DFT results

hybrid DFT (HSE06) gives S6 Sc1 Tm3 in C2/m (remark: 4f levels left out) a calculated energy gap of 2.13 eV.

DFT (r2SCAN) gives Al2 Cr1 in I4/mmm a calculated energy gap of 0.00 eV.

DFT (r2SCAN) gives Mo1 N3 Nb4 in I4mm a calculated energy gap of 0.00 eV.

DFT (r2SCAN) predicts that O5 Pd1 Ru1 Y1 in P21/c has a calculated energy gap of 0.51 eV.

r2SCANh gives Rh3IrW2O12 in Cmm2 a calculated energy gap of 0.64 eV.

DFT (r2SCAN) predicts that Y2Mn3Ni in P63/mmc has a calculated energy gap of 0.00 eV.

r2SCAN+U gives InTi2RuO5 in Pmma a calculated energy gap of 0.00 eV.

DFT (r2SCAN) predicts that Cu2 In1 La1 O5 in Pna21 has a calculated energy gap of 1.31 eV.

DFT (r2SCAN) gives Nd2 O10 V3 in I4/mmm (remark: 4f levels left out) a calculated energy gap of 0.00 eV.

r2SCAN+rVV10 predicts that Cu1 Pb3 in Cmce (NSP calculation) has a calculated energy gap of 0.00 eV.

hybrid DFT (HSE06) predicts that NaLiS in P4/nmm has a calculated energy gap of 4.20 eV.

hybrid DFT (HSE06) gives Be1 C2 Ca1 O6 in P-421m a calculated energy gap of 6.98 eV.

DFT (r2SCAN) predicts that Fe1 In1 O3 in C2/m has a calculated energy gap of 2.25 eV.

DFT (r2SCAN) predicts that Na3 Os2 Sb5 in Pc has a calculated energy gap of 0.10 eV.

hybrid DFT (HSE06) predicts that O5 Ru1 V2 in P21/c has a calculated energy gap of 1.29 eV.

r2SCAN+rVV10 predicts that V3Sb2 in P21/m (no spin) has a calculated energy gap of 0.00 eV. When V3Sb2 (R-3m) is measured, the band gap is 0 eV (a metal, no gap).

hybrid DFT (HSE06) predicts that Na1 O3 Ru1 in Pnma has a calculated energy gap of 1.36 eV.

DFT (r2SCAN) predicts that Ag6 K1 La1 O12 Sb1 Sc3 in P312 has a calculated energy gap of 1.51 eV.

DFT (r2SCAN) gives Pt1 Sc1 in Cmcm a calculated energy gap of 0.00 eV. Measurements on Pt1 Sc1 (CsCl type, Pm-3m) find a band gap of 0 eV (a metal, no gap).

hybrid DFT (HSE06) predicts that ordered Rb2Ge1.5Si0.5Te3 in P21 has a calculated energy gap of 2.06 eV.

DFT (r2SCAN) gives Cu4 Si3 in R-3m a calculated energy gap of 0.00 eV.

hybrid DFT (HSE06) predicts that N3 P1 Zn2 in Cc has a calculated energy gap of 4.06 eV. In experiments on N3 P1 Zn2 (Cmc21), the band gap is 4.2 eV (powder, N K-edge X-ray emission and absorption spectroscopy).

DFT (r2SCAN) predicts that RhVO4 (rhodium orthovanadate) in P43 has a calculated energy gap of 0.62 eV.

r2SCAN+U gives Sr5Fe3F19 in Cc a calculated energy gap of 3.53 eV.